Compound, Space group, Case, Functional, Remark, Result, measured
wurtzite ZnO, P63mc, +4.5% shear strain between [1-100] and [11-20], DD-r2SCANH, -, calculated band gap 3.22 eV, unstrained ZnO (P63mc): band gap = 3.3 eV (298 K)
Al3VZr2, "R-3m, No. 166", +1.2% uniaxial strain along [0001], LDA, -, density of states within about 0.2 eV of the Fermi level 1.056 states/eV per atom; largest spin moment on one atom 0.001 μB; spin polarisation near the Fermi level -4.49 %, -
B-vanadium(V) oxide, -, -, PBEsol, without LO-TO splitting, top optical phonon 944 cm⁻¹, "V2O5 (layered V2O5 (PDF 41-1426), Pmmn): highest zone-centre phonon = 996 cm⁻¹ (powder, operando Raman spectroscopy)"
Al3PtTaTi, "Amm2, No. 38", -, PBEsol, -, volume 15.4 Å³ per atom, -
ordered NiGa0.5Al0.5, "P6_3/mmc, No. 194", -, rSCAN, -, density of states within about 0.2 eV of the Fermi level 0.426 states/eV per atom; energy relative to the Fm-3m structure 42.14 meV/atom, -
TlZnCsF4, "I4mm, No. 107", +3% uniaxial strain along [001], HSE06, -, calculated smallest direct gap 5.647 eV, -
AgTi3Mg2, "P4/mmm, No. 123", -, optB88-vdW, doubtful: it relaxed to a cell whose proportions differ from the given one's by over 8%, net moment 0.19 μB per atom, -
inverse Heusler Mn2RuSn, F-43m, -1% biaxial strain in the (111) plane, SevenNet-l3i5 (machine-learned potential), -, "energy relative to the unstrained cell 0.916 meV/atom; mean in-plane stress, positive in tension -0.969 GPa", -
IrRuSrO6, "P312, No. 149", -, HSE06, doubtful, net moment 0.11 μB per atom, -
Hf3NbC2N2, P4/mmm, -, PBEsol+DMFT, -, calculated band gap 0.00 eV, -
wurtzite boron phosphide, "P6_3mc, No. 186", +0.8% uniaxial strain along [11-20], PET-OMat-S (machine-learned potential), without LO-TO splitting, top optical phonon 796 cm⁻¹, "unstrained BP (zinc blende, F-43m): highest zone-centre phonon = 794 cm⁻¹ (300 K, Raman scattering)"
RbKAuAs, P21/m, -, MACE-MPA-0 (machine-learned potential), -, lowest optical phonon at the zone centre (negative if imaginary) 35.75 cm⁻¹, -
MoVS4, "Amm2, No. 38", -, HSE06+D3(BJ), -, energy of formation -1.05 eV per atom, -
LaAcK2O4, "P2/m, No. 10", -, MACE-MPA-0 (machine-learned potential), -, volume 20.0 Å³ per atom, -
Y2N, R-3m, -, r²SCAN, -, volume 21.0 Å³ per atom, -
Mg2SrSi2O7, "Imm2, No. 44", -, r²SCAN, -, energy of formation -2.97 eV per atom, -
Ba2FrF5, "I4/mmm, No. 139", -, PBEsol, -, volume 22.5 Å³ per atom, -
AlGa4AgTe8, "P-42m, No. 111", -, LDA, -, volume 29.1 Å³ per atom, -
Hg6S5Se, C222, -, PBEsol, without LO-TO splitting, top optical phonon 269 cm⁻¹, -
Sc2IrNi3, R-3m, -, PBEsol, -, bulk modulus 180 GPa, -
V2NbC2, "R-3m, No. 166", -, r²SCAN, -, lowest optical phonon at the zone centre (negative if imaginary) 161.2 cm⁻¹, -
K2Rb2SeTe, R3m, -, r²SCAN, -, mean electron mass 0.33 electron masses, -
PtCu2Ni3, "C2/m, No. 12", -, HSE06, doubtful, energy of formation -0.14 eV per atom, -
tetragonal zircon BVO, -, +1.5% uniaxial strain along [001], PET-OMAD-S (machine-learned potential), -, volume 14.3 Å³ per atom, unstrained BiVO4 (I41/amd): volume = 14.63 Å³/atom (diffraction)